Simulation summary

* Ag2 Al2 Se1 Te3 (space group C2): HSE computed least direct gap 2.07 eV
* B1 Na1 O4 Ti1 (space group I$\bar{4}$): HSE computed least direct gap 5.98 eV
* In5 Sb3 Sn1 Te1 (space group P1): HSE computed least direct gap 0.31 eV
* Bi1 K1 O2 (space group C2/c): HSE computed least direct gap 2.87 eV, computed band gap with spin-orbit coupling 2.83 eV, density 5.90 g/cm³, energy above competing phases -37 meV/atom
* Hf7 Li1 O16 Sr1 (space group P1): PBE0 computed least direct gap 2.82 eV, density 8.52 g/cm³, energy above competing phases 85 meV/atom
* B2 Mg1 O6 Sr2 (space group C2/m): HSE computed least direct gap 6.52 eV [lab value: optical gap 7.21 eV (single crystal, UV cut-off edge in transmission)]
* β-As2Te3 (space group R-3m): HSE computed least direct gap 0.41 eV [lab value: As2Te3 (monoclinic, C2/m): band gap 1.0 eV (0 K)]
* Mg4 Mn1 Se1 Te4 (space group I$\bar{4}$): HSE computed least direct gap 3.20 eV, computed band gap with spin-orbit coupling 3.01 eV
* Ca2 O6 Ti1 W1 (space group P2$_{1}$/c): r²SCAN+U+rVV10 computed least direct gap 1.13 eV
* B20 RuGe (space group P213): HSE computed least direct gap 0.71 eV [lab value: band gap 0.15 eV (B20 cubic, ceramic, electrical resistivity)]
* O3 Ta1 Zn1 (space group P$\bar{1}$): HSE computed least direct gap 1.58 eV, computed band gap with spin-orbit coupling 1.22 eV, density 8.69 g/cm³, energy above competing phases 211 meV/atom
* Cl1 S6 Si1 Sm3 (space group P2$_{1}$): HSE (remark: 4f levels left out) computed least direct gap 2.72 eV, computed band gap with spin-orbit coupling 2.66 eV
* B2 Ba3 N4 (space group P2$_{1}$2$_{1}$2$_{1}$): HSE computed least direct gap 3.74 eV
* Ga4 O7 Sr1 (space group C2/c): HSE computed least direct gap 4.34 eV, computed band gap with spin-orbit coupling 4.34 eV
* kesterite-type Cu$_{2}$ZnSiTe$_{4}$: HSE computed least direct gap 1.44 eV, computed band gap with spin-orbit coupling 1.04 eV [lab value: Cu2ZnSiTe4 (tetragonal, I-42m): band gap 1.47 eV]
* Ga2GeTe (space group I-42d): HSEsol computed least direct gap 1.10 eV, density 5.45 g/cm³, energy above competing phases -15 meV/atom
* apatite-type Ba$_{5}$(AsO$_{4}$)$_{3}$F: HSE computed least direct gap 6.27 eV
* Gd3 Mo6 O24 Sb1 (space group P1): HSE computed least direct gap 3.71 eV, computed band gap with spin-orbit coupling 3.66 eV
* Cd1 Hg2 Se1 Te2 (space group Cmc2$_{1}$): HSE06+D3 computed least direct gap 0.56 eV, computed band gap with spin-orbit coupling 0.33 eV, density 7.44 g/cm³, energy above competing phases 35 meV/atom
* Ge2 O7 Sc2 (space group Fd$\bar{3}$m): PBE0 computed least direct gap 6.50 eV, density 5.23 g/cm³, energy above competing phases 19 meV/atom
* Cs1 O6 Sb1 Te1 (space group P312): HSE computed least direct gap 4.80 eV, computed band gap with spin-orbit coupling 4.58 eV, density 4.85 g/cm³, energy above competing phases 7 meV/atom
* Ag1 Al1 S4 Sn1 (space group I$\bar{4}$): r²SCANh computed least direct gap 2.90 eV, computed band gap with spin-orbit coupling 2.73 eV, density 3.75 g/cm³, energy above competing phases 25 meV/atom
* zinc-blende BeSe (space group F-43m): HSE computed least direct gap 5.34 eV [lab value: smallest direct gap 5.5 eV (zincblende, direct gap at zone centre)]
* O9 Ti4 Tl2 (space group C2/m): HSE computed least direct gap 4.14 eV, computed band gap with spin-orbit coupling 3.91 eV, density 5.71 g/cm³, energy above competing phases -2 meV/atom
* PbZrO3 (space group Imm2), no spin: HSE computed least direct gap 3.85 eV, density 7.91 g/cm³ [lab value: PbZrO3 (Pbam): density 8.3 g/cm³]
* Sb3 Te6 Y1 (space group R3m): HSE computed least direct gap 0.84 eV, computed band gap with spin-orbit coupling 0.40 eV
* defect chalcopyrite ZnAl$_{2}$Se$_{4}$: HSE computed least direct gap 3.36 eV, computed band gap with spin-orbit coupling 3.22 eV [lab value: band gap 3.52 eV (at 13 K, by optical spectroscopy, on a single crystal), band gap 3.68 eV (single crystal, 10 K, direct, from A exciton series limit, E||c, excitonic reflection spectra)]
* stannite Cu$_{2}$ZnSnS$_{4}$: r²SCANh computed least direct gap 1.06 eV, density 4.60 g/cm³ [lab value: density 4.54 g/cm³ (kesterite, powder, measured density, not X-ray, direct density measurement)]
* CuZn2InSe4 (space group I-4): HSE computed least direct gap 1.44 eV, computed band gap with spin-orbit coupling 1.35 eV
* Ba2 La2 Se5 (space group Cmcm): r²SCAN computed least direct gap 1.93 eV
* Cs1 I1 O6 Sn1 (space group P312): HSE computed least direct gap 4.42 eV, computed band gap with spin-orbit coupling 4.28 eV
* chalcopyrite LiInTe2 (space group I-42d): HSE computed least direct gap 2.29 eV, computed band gap with spin-orbit coupling 2.00 eV, density 4.72 g/cm³, energy above competing phases -44 meV/atom [lab value: band gap 1.46 eV (chalcopyrite), density 4.87 g/cm³ (tetragonal)]